- Sr3Ag2In4 (C2/m): r²SCAN plasma energy 3.3 eV, root mean square Fermi speed 0.52 ×10⁶ m/s, states of both spins at Fermi level 0.44 per eV per atom, electron phonon coupling lambda 0.34, transport electron phonon coupling 0.35, phonon energy below which half of the transport coupling lies 9.4 meV
- silicon telluride (P-31m), at a temperature of 300 K: r²SCAN+rVV10 frequency below which heat is carried in 100 nm grains (50%) 41 cm-1, frequency below which heat is carried in 100 nm grains (90%) 72 cm-1
- silver orthoborate (R-3c): r²SCAN + spin-orbit coupling (remark: The undoped crystal's own electrons and holes change the coefficient by 10 μV/K or more up to 10¹⁸ per cm³ at 900 K, and the second set's often at heavier doping and lower temperature too. Those values hang on the gap, and on giving electrons and holes the same relaxation time. r2SCAN usually makes a gap too narrow. HSE06 gives these bands a gap of 2.20 eV) undoped Seebeck coefficient (900 K) -553 μV/K
- La2Zr2O7 (Cmc21): r²SCAN strongest infrared line 260 cm-1, strongest infrared line's intensity 2116 km/mol, total infrared intensity 13818 km/mol, highest polar longitudinal frequency 771 cm-1
- CsF2Li (C2/c), electron carriers: r²SCAN + spin-orbit coupling Seebeck coefficient at 900 K (doping 1e+18 per cm³) -550 μV/K, Seebeck coefficient at 900 K (doping 1e+19 per cm³) -354 μV/K, Seebeck coefficient at 900 K (doping 1e+20 per cm³) -170 μV/K
- Ba3O4P2Se4 (P-1): r²SCAN electronic permittivity 4.39, ionic permittivity 7.94, refractive index 2.09, birefringence 0.123, reflectance below the gap 0.125, electronic polarisability 38.1 Å³ per formula unit
- hcp cadmium: r²SCAN volume 22.1 Å³/atom [experiment: volume = 21.59 Å³/atom (diffraction)]
- AuKNa2O2 (Pnnm), p-type carriers: HSE06 + spin-orbit coupling (remark: The holes are so heavy that they may hop rather than move in bands, which the calculation assumes) Seebeck coefficient at 600 K (doping 1e+18 per cm³) 829 μV/K, Seebeck coefficient at 600 K (doping 1e+19 per cm³) 631 μV/K, Seebeck coefficient at 600 K (doping 1e+20 per cm³) 432 μV/K, Seebeck coefficient at 600 K (doping 1e+21 per cm³) 232 μV/K
- InAsO4 (Cmcm): r²SCAN highest polar longitudinal frequency 940 cm-1
- C10H8AgN3O2 (P2/c), electron carriers: HSE06 + spin-orbit coupling Seebeck coefficient at 900 K (doping 1e+18 per cm³) -759 μV/K, Seebeck coefficient at 900 K (doping 1e+19 per cm³) -561 μV/K, Seebeck coefficient at 900 K (doping 1e+20 per cm³) -363 μV/K, Seebeck coefficient at 900 K (doping 1e+21 per cm³) -167 μV/K
- Nb3Sb2Te5 (I-43m): r²SCAN largest shear thickness coupling k2 0.0 %, largest clamped film e31f 0.05 C/m², largest harvesting figure 0 GPa
- Gd11Y5O24 (C2), at 600 K: r²SCAN frequency below which heat is carried (50%) 49 cm-1, frequency below which heat is carried (90%) 98 cm-1
- Ba2In2O6Sr (I4/mmm): r²SCAN electronic permittivity 4.14, ionic permittivity 16.7, refractive index 2.03, birefringence 0.071, reflectance below the gap 0.116, electronic polarisability 22.3 Å³ per formula unit
- CNb2SeTe (P3m1): r²SCAN electron phonon coupling lambda 0.31, three lowest branches share of lambda 18 %, superconducting temperature 0.00 K, superconducting temperature anisotropic 0.00 K, Sommerfeld coefficient with phonon enhancement 2.9 mJ/(K² mol of formula units), states of both spins at Fermi level 0.19 per eV per atom
- CuI (P-3m1): r²SCAN+rVV10 and r²SCAN mean longitudinal polar phonon 13 meV
- Co5Ni (P-62m): PBEsol electron phonon coupling lambda (carriers by spin, minority) 0.53, transport electron phonon coupling (carriers by spin, minority) 0.55
- AgPPd5 (P4/mmm): r²SCAN rms displacement along one axis at 0 K (Pd) 0.037 Å, rms displacement along one axis at 0 K (Ag) 0.037 Å, rms displacement along one axis at 0 K (P) 0.048 Å
- B2Ba3Se6 (C2/m): r²SCAN+rVV10 mean phonon frequency (Ba) 78 cm-1, mean phonon frequency (B) 581 cm-1, mean phonon frequency (Se) 128 cm-1
- Ba2YAuO6 (Fm-3m), electrons: r²SCAN + spin-orbit coupling highest power factor over relaxation time (300 K) 36 ×10¹⁰ W/(m K² s), highest power factor over relaxation time (600 K) 78 ×10¹⁰ W/(m K² s), highest power factor over relaxation time (900 K) 110 ×10¹⁰ W/(m K² s)
- Ge2Na2S5 (Cmcm): r²SCAN isochoric specific heat at 298 K 0.577 J/(g K)
- CaMgSn (P4/nmm): r²SCAN rms displacement along one axis at 0 K (Ca) 0.057 Å, rms displacement along one axis at 0 K (Mg) 0.060 Å, rms displacement along one axis at 0 K (Sn) 0.040 Å
- palladium thiophosphate (P-3m1): r²SCAN+rVV10 highest mode slope 0.4 cm-1/GPa, highest mode Gruneisen parameter 0.01, least Gruneisen parameter of modes from 50 cm-1 -0.2, bulk modulus 19 GPa [experiment: bulk modulus = 17 GPa (powder, synchrotron XRD in a diamond anvil cell)]
- Li2CrVO4 (C2/m), at 600 K: r²SCAN+U frequency below which heat is carried (50%) 141 cm-1, frequency below which heat is carried (90%) 432 cm-1
- GeSi2Sn (I-42d): r²SCAN + spin-orbit coupling (remark: The undoped crystal's own electrons and holes change the coefficient by 10 μV/K or more up to 10¹⁹ per cm³ at 900 K, and the second set's often at heavier doping and lower temperature too. Those values hang on the gap, and on giving electrons and holes the same relaxation time. r2SCAN usually makes a gap too narrow. HSE06 gives these bands a gap of 0.97 eV) undoped Seebeck coefficient with scattering by density of states (600 K) 126 μV/K, undoped Seebeck coefficient with scattering by density of states (900 K) 122 μV/K